Calculated properties

When LiNi3B2 (space group P6222) is calculated with r²SCAN, the shear modulus G is 84 GPa and the Young's modulus E is 221 GPa.
When LiLaMg2 (space group P42/mmc) is calculated with r²SCAN, the shear modulus G is 21 GPa and the Young's modulus E is 53 GPa.
When OsBe2 (space group I4/mmm) is calculated with r²SCAN, the shear modulus G is 47.4 GPa and the Young's modulus E is 132 GPa.
We ran r²SCAN on In8GaPb2 (space group C2/m) and found that its shear modulus G is 6 GPa and its Young's modulus E is 17 GPa.
We ran r²SCAN on Sc6WO12 (space group R-3) and found that its shear modulus G is 33.9 GPa and its Young's modulus E is 92.5 GPa.
We ran r²SCAN on MgHf2CoNi2Sb2As (space group P3m1) and found that its shear modulus G is 74 GPa and its Young's modulus E is 186 GPa.
We ran r2SCAN+rVV10 on Ag2Ga2Te3Se (space group C2) and found that its shear modulus G is 17 GPa and its Young's modulus E is 46 GPa.
When Sr2Pb (space group C2/m) is calculated with r²SCAN, the shear modulus G is 14 GPa and the Young's modulus E is 35 GPa.
We ran r²SCAN on Ga3S4 (space group P-3m1) and found that its shear modulus G is 16 GPa and its Young's modulus E is 40 GPa.
We ran r²SCAN on CaZnO2 (space group P3m1) and found that its shear modulus G is 42 GPa and its Young's modulus E is 112 GPa.
We ran r²SCAN on ordered Mg0.2Zn0.8O (space group P3m1) and found that its shear modulus G is 44 GPa and its Young's modulus E is 119 GPa.
We ran r2SCAN+rVV10 on KMgI3 (space group Pnma) and found that its shear modulus G is 11 GPa and its Young's modulus E is 27 GPa.
We ran r²SCAN on Zr4Nb4Ni (space group Cmcm) and found that its shear modulus G is 31 GPa and its Young's modulus E is 87 GPa.
When wurtzite InN (space group P63mc) is calculated with r²SCAN, the shear modulus G is 57 GPa and the Young's modulus E is 150 GPa.
When Li3Pd2H7 (space group I4/mmm) is calculated with r²SCAN, the shear modulus G is 35 GPa and the Young's modulus E is 91 GPa.
We ran r²SCAN on Y7Ac8ScO24 (space group P-1) and found that its shear modulus G is 67 GPa and its Young's modulus E is 174 GPa.
We ran r²SCAN on Ti3B4C (space group R-3m) and found that its shear modulus G is 248 GPa and its Young's modulus E is 563 GPa.
When ZrW3O8 (space group Pm-3m) is calculated with r2SCAN+U, the shear modulus G is 163 GPa and the Young's modulus E is 411 GPa.
We ran r2SCAN+U on Rb4FeCrO8 (space group P21/m) and found that its shear modulus G is 15 GPa and its Young's modulus E is 37 GPa.
When Ga2Se5 (space group I4/m) is calculated with r2SCAN+rVV10, the shear modulus G is 27 GPa and the Young's modulus E is 62 GPa.
We ran r2SCAN+rVV10 on γ-gallium selenide and found that its shear modulus G is 20 GPa and its Young's modulus E is 50 GPa.
When Co2Ni2ZnSi5 (space group P-3m1) is calculated with GGA-PBEsol, the shear modulus G is 82 GPa and the Young's modulus E is 213 GPa.
We ran r²SCAN on Ni3Sn4 (space group C2/m) and found that its shear modulus G is 55 GPa and its Young's modulus E is 143 GPa. When it is measured, the shear modulus is 50 GPa (293 K, from Young's modulus and Poisson's ratio measured in compression) and the Young's modulus is 136 GPa.
When Cs2RbAg2GaS4 (space group P21/c) is calculated with r2SCAN+rVV10, the shear modulus G is 8 GPa and the Young's modulus E is 21 GPa.